First-principles data

Task: estimate the r2SCAN meta-GGA result for Mg2Sr3BaAs4 in Cm.
Answer: mean distance from Ba to its 7 nearest neighbours 3.326 Å and mean distance from Sr to its 7 nearest neighbours 3.325 Å

Q: What does optB88-vdW give for IrLaSb in P6_3/mmc?
A: The volume is 25.1 Å³/atom.

Q: What does evGW@r2SCAN give for Sr2SiGeO6 in P2_1?
A: The calculated band gap is 7.33 eV.

Task: estimate the DFT-LDA result for half-Heusler BiFeNb.
Answer: electron effective mass 0.32 m_e

Task: estimate the r2SCAN+SOC result for Al4Ta2Sc in I4/mmm.
Answer: density of states within about 0.2 eV of the Fermi level 0.367 states/eV per atom

Task: estimate the DFT (PBEsol) result for InOs2Ta in Fm-3m.
Answer: lowest optical phonon at the zone centre (negative if imaginary) 132.4 cm⁻¹

Task: estimate the DFT (PBEsol) result for wurtz-stannite Ag2ZnSiS4.
Answer: hole mass (harmonic mean over directions) 1.081 m_e, shear modulus (Hill average) 22.33 GPa, Young's modulus (Hill average) 60.65 GPa, Poisson's ratio (Hill average) 0.358 and longitudinal speed of sound in a polycrystal 4.731 km/s

Task: estimate the HSE12s+SOC result for WPt2In in P4/mmm.
Answer: density of states within about 0.2 eV of the Fermi level 0.423 states/eV per atom

Task: estimate the DFT (PBEsol) result for yttrium indium oxide in Pnma (+1.5% biaxial strain parallel to (001)).
Answer: volume 13.0 Å³/atom
In the lab, unstrained YInO3 (P63cm) shows a volume of 13.86 Å³/atom (diffraction).

Q: What does r2SCAN meta-GGA give for Al6RhNi3Nb2 in I4mm?
A: The volume is 13.6 Å³/atom.

Q: What does DFT-LDA give for Pb4SnS2Se3 in Imm2 (remark: doubtful: it includes the strain energy of another functional's geometry)?
A: The energy of mixing from Pb5S2Se3 and Sn5S2Se3 in the Immm structure is 5.275 meV/atom.

Q: What does r2SCAN meta-GGA give for Al2Cu2S3Te in C2?
A: The lowest optical phonon at the zone centre (negative if imaginary) is 72.53 cm⁻¹, the mean electronic relative permittivity is 6.747 and the long-wavelength refractive index (mean over directions) is 2.598.

Task: estimate the DFT-LDA result for ZrP2O6F2 in P-3m1.
Answer: electron effective mass 0.96 m_e

Task: estimate the PET-OMAD-S (machine-learned potential) result for TiSi3C4 in P3m1 (uniaxial [0001] strain of +0.8%).
Answer: mean lattice thermal conductivity at 300 K 135.0 W/(m K), lattice thermal conductivity across the c axis at 300 K 172.7 W/(m K), lattice thermal conductivity along the c axis at 300 K 59.69 W/(m K) and mean lattice thermal conductivity at 300 K with a single isotope of each element 151.7 W/(m K)

Q: What does DFT (PBEsol) give for CuAuSb in F-43m (using the AuSnSb cell parameters) (remark: without LO-TO splitting)?
A: The highest zone-center phonon is 79 cm-1.

Task: estimate the BEEF-vdW result for ZnCa2O3 in P-3m1.
Answer: volume 12.9 Å³/atom